{"compound": "Sn4C3Ge", "space_group": "P3m1", "system": "+1.5% biaxial strain in the (11-20) plane", "method": "PW91", "density of states within about 0.2 eV of the Fermi level [states/eV per atom]": 0.263, "energy relative to the unstrained cell [meV/atom]": 3.942, "mean in-plane stress, positive in tension [GPa]": 2.309}
{"compound": "CdGeN2 (cadmium germanium nitride)", "space_group": "#160", "system": "+2% biaxial strain parallel to (0001)", "method": "PBE", "density of states within about 0.2 eV of the Fermi level [states/eV per atom]": 0.144, "energy relative to the unstrained cell [meV/atom]": 6.421, "mean in-plane stress, positive in tension [GPa]": 3.640}
{"compound": "B2 RuAl", "space_group": "Pm-3m", "system": "+2% biaxial strain in the (001) plane, other dimensions held", "method": "MACE-MPA-0 (machine-learned potential)", "lowest optical phonon at the zone centre (negative if imaginary) [cm⁻¹]": 258.4}
{"compound": "WVS4", "space_group": "P-6m2", "method": "r2SCAN+D3(BJ)", "magnetic moment [μB per atom]": 0.16}
{"compound": "TaFePt", "space_group": "P-62m", "method": "PBE", "formation energy [eV per atom]": -0.27}
{"compound": "ZnTe (zinc telluride)", "system": "-1% biaxial strain parallel to (001)", "method": "r2SCAN+D3(BJ)", "volume [Å³ per atom]": 27.5, "experiment": "unstrained ZnTe (F-43m): volume = 28.08 Å³/atom (diffraction)"}
{"compound": "Cd6Se5Te", "space_group": "#146", "system": "+3% strain along the [0001] axis, no transverse cell relaxation", "method": "PBE0@PBE", "calculated smallest direct gap [eV]": 1.960}
{"compound": "SnSiO4", "space_group": "#5", "system": "ε_[010] = -1.5%, uniaxial", "method": "PBEsol", "longest distance from Sn to its first shell of neighbours [Å]": 1.945, "mean transverse strain [%]": 0.486}
{"compound": "MoO3 (molybdenum trioxide)", "system": "nanosheet, in-plane strain: -0.75%, biaxial", "method": "HSE06", "electron affinity [eV]": 6.76}
{"compound": "GeSe (germanium selenide)", "space_group": "#63", "method": "rev-vdW-DF2", "volume [Å³ per atom]": 23.0, "experiment": "GeSe (Pnma): volume = 22.91 Å³/atom (diffraction)"}
{"compound": "SiWO5", "space_group": "Pm", "method": "HSE06@PBE", "calculated smallest direct gap [eV]": 4.324}
{"compound": "MgCdCu2O4", "space_group": "#99", "system": "under 2.5 GPa", "method": "rev-vdW-DF2", "density of states within about 0.2 eV of the Fermi level [states/eV per atom]": 0.288}
{"compound": "CuBr", "space_group": "P63mc", "method": "PBEsol", "formation energy [eV per atom]": -0.34, "experiment": "CuBr (F-43m): formation enthalpy = -25 kcal/mol (298 K)"}
{"compound": "LaEuP2O8", "space_group": "#119", "system": "+2% biaxial strain parallel to (110)", "method": "PBEsol", "volume [Å³ per atom]": 13.2}
{"compound": "WGeSi", "space_group": "#8", "method": "PBE", "remark": "doubtful: it includes the strain energy of another functional's geometry", "formation energy [eV per atom]": -0.10}
{"compound": "zinc-blende ZnS", "space_group": "#216", "system": "ε_[111] = +0.75%, uniaxial", "method": "Stillinger-Weber (force field)", "energy relative to the unstrained cell [meV/atom]": 0.220, "uniaxial stress, positive in tension [GPa]": 0.388}
{"compound": "Y2InN3", "space_group": "#15", "method": "PBE", "remark": "doubtful: it includes the strain energy of another functional's geometry", "energy relative to the Immm order [meV/atom]": 1.933}
{"compound": "Mo2GeSi3", "space_group": "#38", "method": "PBEsol", "density [g/cm³]": 7.059, "mean distance to the nearest neighbour [Å]": 2.599, "lattice constant a [Å]": 4.553, "lattice constant b [Å]": 4.554, "lattice constant c [Å]": 7.913, "mean distance from the Mo site to its 10 nearest neighbours [Å]": 2.629}
{"compound": "BiInS2Te", "space_group": "#44", "method": "r2SCAN+SOC", "remark": "doubtful: it includes the strain energy of another functional's geometry", "formation energy [eV per atom]": -0.28}
{"compound": "WMoO4", "space_group": "P-6m2", "system": "-3% biaxial strain in the (0001) plane, other dimensions held", "method": "PBE+D3(BJ)", "hole mass (harmonic mean over directions) [m_e]": 0.533, "mean in-plane stress, positive in tension [GPa]": -23.15}
{"compound": "MnVC2", "space_group": "#38", "method": "r2SCAN", "remark": "doubtful: it includes the strain energy of another functional's geometry", "formation energy [eV per atom]": 0.29}
{"compound": "TaNb2CN2", "space_group": "Immm", "method": "PBEsol", "density of states within about 0.2 eV of the Fermi level [states/eV per atom]": 0.437}
{"compound": "Pb3S2Se", "space_group": "#164", "method": "PBEsol", "remark": "doubtful", "hole mass (harmonic mean over directions) [m_e]": 0.118}
{"compound": "BaPbZr2O6", "space_group": "Pmm2", "system": "+1% uniaxial strain along [010], other dimensions held", "method": "PBEsol", "mean distance to the nearest neighbour [Å]": 2.185, "shortest distance from Ba to its first shell of neighbours [Å]": 2.878, "longest distance from Ba to its first shell of neighbours [Å]": 3.153}
{"compound": "CdZn4S5", "space_group": "#160", "method": "PET-OMAD-S (machine-learned potential)", "formation energy [eV per atom]": -0.77}
{"compound": "LaYN2", "space_group": "#166", "method": "PBE", "energy relative to the C2/m order [meV/atom]": -9.333}
{"compound": "CsNaF2", "space_group": "#123", "method": "HSE06@PBE", "calculated smallest direct gap [eV]": 6.114}
{"compound": "SrPbZr2O6", "space_group": "#25", "method": "r2SCAN", "density [g/cm³]": 6.565, "mean distance to the nearest neighbour [Å]": 2.152, "lattice constant a [Å]": 4.129, "lattice constant b [Å]": 8.298, "lattice constant c [Å]": 4.232, "mean distance from the Sr site to its 4 nearest neighbours [Å]": 2.721}
{"compound": "IrCo2Ni", "space_group": "#11", "method": "PET-OMat-S (machine-learned potential)", "volume [Å³ per atom]": 11.9}
{"compound": "GeSi3", "space_group": "#160", "method": "PBEsol", "lowest optical phonon at the zone centre (negative if imaginary) [cm⁻¹]": 89.81}
{"compound": "Th2Al", "space_group": "I4/mcm", "method": "r2SCAN", "density [g/cm³]": 9.635, "mean distance to the nearest neighbour [Å]": 3.099, "lattice constant a [Å]": 7.756, "lattice constant c [Å]": 5.628, "mean distance from the Al site to its 10 nearest neighbours [Å]": 3.156, "experiment": "density = 9.67 g/cm³ (tetragonal, theoretical density), a = 7.614, c = 5.857 Å (CuAl2 type)"}
{"compound": "LiCl (lithium chloride)", "space_group": "#186", "system": "under 2 GPa", "method": "HSE06@PBE", "calculated band gap [eV]": 7.42, "experiment": "LiCl (rock-salt, Fm-3m) at ambient pressure: band gap = 9.5 eV (approximate)"}